Simulation summary

Experiment gives Cr2O3 (R-3c) an ordered moment of 2.76 μB (corundum, for Cr). SCAN predicts that eskolaite (chromium sesquioxide) has a spin magnetic moment μ$_S$ on the chromium atom of 2.33 μB.

When CrS (C2/c) is measured, the formation enthalpy is -155.65 kJ/mol (monoclinic, 298 K). optB86b-vdW predicts that monoclinic chromous sulfide has a ΔH$_f$ of -0.6 eV/atom.

When PtSb2 (Pa-3) is measured, the formation enthalpy is -159.6 kJ/mol (powder, high-temperature direct synthesis calorimetry). r2SCANh predicts that pyrite-type platinum diantimonide has a ΔH$_f$ of -0.6 eV/atom.

LAK predicts that yttrium trichloride (YCl$_3$) (space group No. 12) has a calculated min. direct gap of 5.28 eV.